Simulation summary

When the Ga_Al defect in cubic Laves phase lanthanum dialuminide (space group Fd-3m) (1 in 16) is calculated with PET-MAD-S 1.6 (machine-learned potential), the ΔE_sub is -0.2 eV.
We ran r²SCAN+SOC on a (11-20)-oriented Y3PdAg2 surface (space group P-3m1) (5.0 Å film) (remark: doubtful: it includes the strain energy of another functional's geometry) and found that its surface energy σ is 1.0 J/m².
We ran HSE06+D3(BJ) on a free-standing 2D crystal of Li2ThBr6 (space group P-31m) (1 layer) and found that its theoretical smallest direct gap is 5.600 eV.
We ran r²SCAN+SOC on the La_Pd[0] defect in La2PdCu3Al4 (space group P-4m2) (40-atom cell, from the pure elements) and found that its formation energy is 2.6 eV.
We ran SevenNet-l3i5 (machine-learned potential) on Ag2Sn2SiGe3Te8 (space group C2/m) and found that its bulk modulus B is 46 GPa.
When the (11-20) surface of PtPd (space group P-6m2) (12.2 Å film) is calculated with hybrid DFT (HSE06) (remark: doubtful: it includes the strain energy of another functional's geometry), the surface energy σ is 1.7 J/m².
We ran DFT (r2SCAN) on Ti3NbAl6Pt6 (space group Pmm2) and found that its average DOS within approximately ±0.4 eV of the Fermi level is 0.590 states/eV per atom, its Hill shear modulus is 77.00 GPa, its VRH-averaged elastic modulus E is 201.0 GPa, its ΔE_mix vs. Pmmn Nb2Al3Pt3 and Pmmn Ti2Al3Pt3 is -13.36 meV per atom, its Poisson's ratio (Voigt–Reuss–Hill average) is 0.305 and its speed of sound (longitudinal, polycrystalline) is 5.088 km/s.
We ran DFT (PBEsol) on Ga substituting for Ge in CaB2GeO6 (space group R-3) (1 in 4) and found that its ΔE_sub is 1.8 eV.
When the Pb_In defect in CaLa2InO (space group P2/m) (1 in 6) is calculated with DFT (r2SCAN), the average DOS within approximately ±0.4 eV of the Fermi level is 0.585 states/eV per atom.
We ran DD-RSH-CAM on the Bi_Sn defect in SnTiO3 (space group P-1) (1 in 6) (remark: doubtful) and found that its theoretical largest energy gap near the Fermi level is 3.193 eV and its theoretical E_LUMO − E_HOMO is 3.193 eV. Measurements on undoped SnTiO3 (R-3) find a band gap of 1.82 eV (powder, diffuse reflectance).
We ran DFT (PBEsol) on Au2In3Sn (space group P-4m2) and found that its average DOS within approximately ±0.4 eV of the Fermi level is 0.344 states/eV per atom.
We ran MACE-MPA-0 (machine-learned potential) on the Mo_Ti defect (site 2 of 3) in Ti4Pt3 (space group R-3) (1 in 16) and found that its ΔE_sub is 0.2 eV.
We ran DFT (r2SCAN) on the Pb_Bi defect (5-fold site) in Ba2Ag4Bi3Sb (space group C222) (1 in 9) and found that its ΔE_sub is 0.5 eV.
We ran DFT (r2SCAN) on the Va_C[0] defect (next to 3 Mo and 3 Ta) in Ta3MoC2 (space group P3m1) (24-atom cell, from the pure elements) and found that its formation energy is 2.7 eV.
When the Va_Ba[0] defect in Ba2SrInO (space group P4/mmm) (40-atom cell, from the pure elements) is calculated with r²SCAN+SOC, the formation energy is 1.5 eV.
We ran MACE-MPA-0 (machine-learned potential) on a (100)-oriented FePd2Ni5 surface (space group I4/mmm) (9.1 Å film) and found that its surface energy σ is 2.1 J/m².
When SrCrNiP2 (space group I-4m2) is calculated with DFT (PBEsol), the bulk modulus B is 90 GPa.
We ran DFT (r2SCAN) on a (010)-oriented HfNb2MoC4 surface (space group C2/m) (4.7 Å film) and found that its surface energy σ is 3.2 J/m².
When a neutral S interstitial in Sc8C3NS3 (space group R-3m) (30-atom cell, from the pure elements) is calculated with mBEEF (remark: doubtful: it includes the strain energy of another functional's geometry), the formation energy is -4.2 eV.
We ran r²SCAN+rVV10 on the P_O defect (2-fold site) in NaCdVO4 (space group Cmcm) (1 in 16) and found that its net spin magnetic moment per cell is 1 μB.
We ran DD-r²SCANH on the Ir_V defect in orthorhombic vanadium pentoxide (space group Pmmn) (1 in 8) and found that its theoretical largest energy gap near the Fermi level is 2.613 eV, its theoretical E_LUMO − E_HOMO is 2.613 eV, its net spin magnetic moment per cell is 2 μB and its largest local spin magnetic moment μ_spin is 0.854 μB. When undoped V2O5 (Pmmn) is measured, the optical gap is 2.31 eV (powder, diffuse reflectance).
When the In_Ti defect in Sr2HfTiO6 (space group C2/m) (1 in 4) is calculated with MACE-MPA-0 (machine-learned potential), the ΔE_sub is 6.1 eV.
We ran hybrid DFT (HSE06) on In2Ga2P3As (space group P3m1) and found that its theoretical VBM–CBM gap is 1.0 eV.
We ran DFT-LDA on MgHgZnCdS4 (space group Cm) (remark: doubtful: it includes the strain energy of another functional's geometry) and found that its ΔE_mix vs. Cm Hg2ZnCdS4 and Cm Mg2ZnCdS4 is -3.658 meV per atom.
When the Mg_i[0] defect in BaMg11Zn (space group C2/m) (52-atom cell, from the pure elements) is calculated with hybrid DFT (HSE06) (remark: doubtful: it includes the strain energy of another functional's geometry), the formation energy is 1.2 eV.
When Mo5Ir4Ni (space group P4/mmm) is calculated with DFT (r2SCAN), the E_f is -0.2 eV per atom.
When a neutral S vacancy (site 3 of 4) in TaTi2SnS8 (space group C2/m) (24-atom cell, from the pure elements) is calculated with rVV10, the formation energy is 1.5 eV.
We ran hybrid DFT (HSE06) on the (010) surface of Cs2TlAs (space group Amm2) (11.2 Å film) and found that its VBM depth below vacuum is 2.0 eV.
We ran hybrid DFT (HSE06) on a (10-10) slab of MgYAl (about 9 Å thick) and found that its theoretical VBM–CBM gap is 0.0 eV.
We ran rVV10 on a sheet of Cu2Sb2Se5 (space group C2/m) (2 layers) and found that its cleavage energy is 0.4 J/m².
We ran DFT (r2SCAN) on the Va_N[0] defect (site 6 of 6) in Cr3NbTi2N6 (space group P3m1) (48-atom cell) and found that its average DOS within approximately ±0.4 eV of the Fermi level is 0.268 states/eV per atom, its spin polarisation in the vicinity of the Fermi level is -17.91 %, its net spin magnetic moment per cell is 30.14 μB and its largest local spin magnetic moment μ_spin is 2.546 μB.
When the Co_Pt defect in Fr2PtH2 (space group I4/mmm) (1 in 5) is calculated with DFT (PBEsol), the net spin magnetic moment per cell is 1 μB and the largest local spin magnetic moment μ_spin is 1.027 μB.